GFN1-xTB (tight binding) run on CdGa2O4 (Imma, no. 74) finished: θ_D from elastic constants = 345.6 K
HSE06 run on CaYZn (I4mm, no. 107) finished: θ_D from elastic constants = 287.4 K
MACE-MPA-0 (machine-learned potential) run on AgTlTe (P-6m2, no. 187) finished: θ_D from elastic constants = 113.5 K
PBEsol run on TaNbTi (Imma, no. 74) finished: θ_D from elastic constants = 260.1 K [experiment: TaNbTi (alloy, Im-3m): Debye temperature = 222 K (calorimetric, T³ term of normal-state heat capacity)]
PBEsol run on Nb5Cu (Cmmm) finished: θ_D from elastic constants = 327.0 K
PBEsol run on YScCO (P63mc, no. 186) finished: θ_D from elastic constants = 514.1 K
PBEsol run on Zr2TiNi (P4/mmm) finished: θ_D from elastic constants = 323.0 K
r²SCAN run on Sr3Ag2Mg2P4 (P-3m1, no. 164) finished: θ_D from elastic constants = 363.1 K
PBEsol run on BaGe2O5 (P-1) finished: θ_D from elastic constants = 435.2 K
HSE06 run on Sc4As3S (Cmmm) finished: θ_D from elastic constants = 462.8 K
PET-OMAD-S (machine-learned potential) run on Ba4TeO3 (Pm-3m, no. 221) finished: θ_D from elastic constants = 252.8 K
HSE06 run on TiMo3B4 (Pmm2, no. 25) finished: θ_D from elastic constants = 822.7 K